Calculated properties

| formula | symmetry | theory | average volume per atom [A^3/atom] | measured |
|---|---|---|---|---|
| trigonal KBaAu2Sb2 | P-3m1 | r2SCAN+rVV10 | 31.1 | - |
| tetragonal LaAlN2 | I-42d | r2SCAN meta-GGA | 14.1 | - |
| TiNbMoB2 | Pmc21 | r2SCAN meta-GGA | 11.8 | - |
| Tl2Nb3S6 | R32 | r2SCAN+rVV10 | 21.6 | - |
| tetragonal KHg4In6 | P4/mmm | DFT (PBE) | 30.3 | - |
| orthorhombic GaAl | Aem2 | r2SCAN meta-GGA | 19.5 | - |
| tetragonal Ti2Tc | I4/mmm | r2SCAN meta-GGA | 15.9 | - |
| orthorhombic La4Bi2S9 | Pnma | r2SCAN+rVV10 | 24.6 | - |
| orthorhombic BaY2O4 | Pnma | r2SCAN meta-GGA | 15.6 | - |
| MnBr3 | R3 | r2SCAN+rVV10 | 27.1 | - |
| LiBi2O5 | C2/c | r2SCAN meta-GGA | 14.2 | - |
| tetragonal BaIn3Sn | I4mm | DFT (PBEsol) | 30.2 | - |
| hexagonal ThSe | P63/mmc | r2SCAN meta-GGA | 26.7 | ThSe (Fm-3m): volume = 25.19 Å³/atom (diffraction) |
| triclinic Hf3Se2S7 | P-1 | HSE06+D3 | 20.1 | - |
| hexagonal Li2SO4 | P63/m | r2SCAN+rVV10 | 12.2 | Li2SO4 (P21/c): volume = 11.70 Å³/atom (diffraction) |
| orthorhombic K2Sn2SbAs | Pmc21 | r2SCAN meta-GGA | 34.2 | - |
| hexagonal Nb3SbTe3 | P63/m | r2SCAN+rVV10 | 25.6 | - |
| Sn4O(PO4)2 | I41/a | r2SCAN+rVV10 | 19.1 | - |
| cubic NiTi2S4 | Fd-3m | r2SCAN meta-GGA | 17.1 | - |
| hexagonal SrZnOS | P63mc | r2SCAN+rVV10 | 19.2 | - |
| BaLa2ZnO5 | I4/mcm | DFT (PBEsol) | 14.9 | volume = 15.38 Å³/atom (diffraction) |
| monoclinic ZnSiSbAs | Cc | r2SCAN meta-GGA | 24.3 | - |
| Ir2P | Fm-3m | r2SCAN meta-GGA | 14.2 | volume = 14.19 Å³/atom (diffraction) |
| orthorhombic Li3FeO4 | Cmmm | r2SCAN+U | 8.1 | - |